Calculated properties

- Sn2SiS2Se4 (space group P3m1), at 2 GPa: rVV10 volume 23.0 Å³/atom
- Mg2AuAg (space group Fm-3m), relaxed from Fm-3m: EAM (force field) volume 19.4 Å³/atom
- Ta2Al3Sn (space group Fmmm): r2SCAN volume 21.7 Å³/atom
- Si5GeSn4 (space group R3m), at 4 GPa: LAK volume 25.6 Å³/atom
- ordered GaTe0.5S0.5 (space group C2/m): rVV10 volume 27.6 Å³/atom
- Hf3ZrC2N2 (space group Pmm2): MACE-MPA-0 (machine-learned potential) volume 12.2 Å³/atom
- Au6Sb3Te2Se (space group Cm): r2SCAN volume 23.4 Å³/atom
- HfCuAg (space group I4mm): PBEsol volume 16.3 Å³/atom
- beta-HgS (space group F-43m), +1% uniaxial strain along [001]: PET-MAD-S 1.6+D3(BJ) (machine-learned potential) volume 25.7 Å³/atom; vs expt.: unstrained HgS (F-43m): volume 25.05 Å³/atom (diffraction)
- BaSrMgAs2 (space group Cmc21): SG4 volume 29.6 Å³/atom
- beta-cristobalite silica (space group I-42d), uniaxially strained by -2% along [110]: mBEEF volume 14.9 Å³/atom; vs expt.: unstrained SiO2 (P3221): volume 12.56 Å³/atom (298 K, diffraction)
- LaCu2GeSi (space group I4mm): SevenNet-l3i5 (machine-learned potential) volume 17.7 Å³/atom
- chalcopyrite AgTlSe2: LDA volume 28.2 Å³/atom; vs expt.: AgTlSe2 (P-31m): volume 28.01 Å³/atom (diffraction)
- MoSSe (space group Cm), +1.5% biaxial strain in the (100) plane: CHGNet 0.3.0+D3(BJ) (machine-learned potential) volume 18.7 Å³/atom
- SnMgSe2 (space group P63mc): rVV10 volume 29.3 Å³/atom
- TeSe2 (space group C2/m): PBEsol+D3(BJ) volume 28.8 Å³/atom
- Ti2S2SeTe (space group P3m1): r2SCAN+rVV10 volume 21.8 Å³/atom
- ZnAlGaO4 (space group Imma): r2SCAN volume 9.9 Å³/atom
- MgZr4Cu (space group P4/mmm): EAM (force field) volume 20.5 Å³/atom
- Au5Pt (space group P4/mmm): PET-OMAD-S (machine-learned potential) volume 16.6 Å³/atom
- Ba5P4 (space group Cmce), -1.5% biaxial strain in the (001) plane: vdW-DF2 volume 34.4 Å³/atom; vs expt.: unstrained Ba5P4 (Pnma): volume 32.10 Å³/atom (diffraction)
- ordered NbGe0.25Sn0.75 (space group P-43m): TM volume 28.7 Å³/atom
- MgPb2SSe2 (space group Cmc21): r2SCAN volume 27.7 Å³/atom
- CaMgGe (space group P4/nmm): PBEsol volume 23.2 Å³/atom